PET-MAD-S 1.6 (machine-learned potential) run on ordered In₀.₈Ga₀.₂Sb (R3̄m) finished: lowest Γ-point phonon frequency excluding acoustic modes (imaginary reported as negative) = 37.56 cm⁻¹
rSCAN run on CaCrF6 (R-3m) finished: net magnetic moment μ = 0.25 μ_B/atom
r²SCAN run on TaTiSi3C5 (Cm), +1% uniaxial strain along [001] finished: average volume per atom = 11.7 Å³/atom
PBEsol+DMFT run on Rh3Sn4 (R-3m) finished: theoretical E_gap = 0.00 eV
LDA run on Ni₃GeSi₂ (Pmm2), +2.25% shear strain between [001] and [100] finished: mean density of states in a window of roughly ±0.4 eV centred on EF = 0.302 states/eV per atom, strain energy = 2.092 meV/atom, shear stress τ = 2.558 GPa
HSE12s+SOC run on Al₃Sb₂Se (Immm), on the lattice of Sc3Sb2Se finished: theoretical E_gap = 0.00 eV
MACE-MPA-0 (machine-learned potential) run on Mg₂ZnSnO₄ (C2/m) (remark: without LO-TO splitting) finished: highest optical phonon frequency at Γ = 484 cm⁻¹
MACE-MPA-0 (machine-learned potential) run on IrPtGe₂Si₂ (R3̄m) finished: formation energy from the elements = -0.35 eV per atom
PBEsol+D3 run on Sr₂SnS₃ (C2/c) (remark: doubtful: it includes the strain energy of another functional's geometry) finished: formation energy from the elements = -1.82 eV per atom
GGA-PBEsol run on Mg₃Hg₂Se₂Te₃ (Imm2) finished: lowest Γ-point phonon frequency excluding acoustic modes (imaginary reported as negative) = 19.90 cm⁻¹
r²SCANh run on Mg₂CdS₂Te (Cmc2₁), +1.5% biaxial strain in the (001) plane finished: theoretical minimum direct band gap = 3.249 eV
rev-vdW-DF2 run on PbNb2O2F8 (P-1) finished: formation energy from the elements = -2.98 eV per atom
GW (G0W0 from HSE06) run on Mg₂AgGaTe₃Se (Cm) finished: theoretical E_gap = 2.68 eV
r²SCAN run on V6Ga2C (P4/mmm) finished: theoretical density = 6.633 g/cm^3, average nearest-neighbor distance = 2.263 angstrom, lattice parameter a = 4.052 angstrom, c lattice constant = 6.969 angstrom, mean first-shell distance ⟨R⟩ for the V site = 2.546 angstrom
SG4 run on Sc₄CoCu₂Ga (R3̄m), +2.4% biaxial strain in the (10-10) plane finished: theoretical E_gap = 0.00 eV
WC run on Pd₂NiGa (P4/mmm) finished: average volume per atom = 13.4 Å³/atom
rVV10 run on C₁₈H₁₂BrN₃O₃ (P1̄) finished: average volume per atom = 10.1 Å³/atom
GGA-PBEsol run on Ru₅CoAl₄ (P4/mmm) finished: theoretical density = 8.630 g/cm^3, average nearest-neighbor distance = 2.545 angstrom, lattice parameter a = 2.948 angstrom, c lattice constant = 14.88 angstrom, average distance from the Ru site to its 8 nearest neighbors = 2.562 angstrom
vdW-DF2 run on ScTiPd₆ (P4/mmm), -2% biaxial strain in the (001) plane (remark: doubtful) finished: mean density of states in a window of roughly ±0.2 eV centred on EF = 0.350 states/eV per atom
HSE run on Hf₂Cu₂GeSiAs₂ (P4̄m2) (remark: without LO-TO splitting) finished: highest optical phonon frequency at Γ = 307 cm⁻¹
r²SCAN run on Li₂CaAg₂P₂ (R3̄m) finished: theoretical E_gap = 0.00 eV
GGA-PBEsol run on Cs₃H₂F (Immm) finished: directionally averaged hole effective mass (harmonic mean) = 1.026 m₀, median photon energy hν for optical transitions = 8.311 eV, relative energy vs. the Cmcm polymorph = -0.40 meV/atom, G_Hill = 8.65 GPa, VRH-averaged elastic modulus E = 21.53 GPa
r²SCAN run on In₃GaAl₂As₆ (Cm) finished: directionally averaged hole effective mass (harmonic mean) = 0.144 m₀, median photon energy hν for optical transitions = 4.160 eV
GGA-PBEsol run on zinc sulfide (P6₃mc), +1.2% uniaxial strain along [11-20] finished: strain energy = 0.760 meV/atom, uniaxial tensile stress (negative in compression) = 1.114 GPa
LDA run on Ca₂Ir₂Pb (Immm) finished: mean density of states in a window of roughly ±0.2 eV centred on EF = 0.533 states/eV per atom
LDA run on CeCoSb₂ (P4/nmm), spins up-up-down-down finished: net magnetic moment μ = 0.00 μ_B/atom
PET-MAD-S 1.6 (machine-learned potential) run on high-temperature hexagonal barium aluminate, +2.4% uniaxial strain along [0001] finished: average volume per atom = 15.1 Å³/atom; vs observed: unstrained BaAl2O4 (P6322): volume = 14.88 Å³/atom (diffraction)
LDA run on CaCu₂ZnO₄ (Pmmm) (remark: doubtful: it includes the strain energy of another functional's geometry) finished: formation energy from the elements = -1.48 eV per atom
BEEF-vdW run on Ta2VSnSe8 (P3m1), -3% uniaxial strain along [11-20], other dimensions held finished: net magnetic moment μ = 0.09 μ_B/atom
AM05 run on Sr₄Sb₂O (I4mm) finished: theoretical E_gap = 0.94 eV
HSE run on Pd₃S (Cmcm) finished: mean density of states in a window of roughly ±0.2 eV centred on EF = 0.195 states/eV per atom
HSE run on Sc₂NiAl₃ (R3̄m) finished: B0 = 105 GPa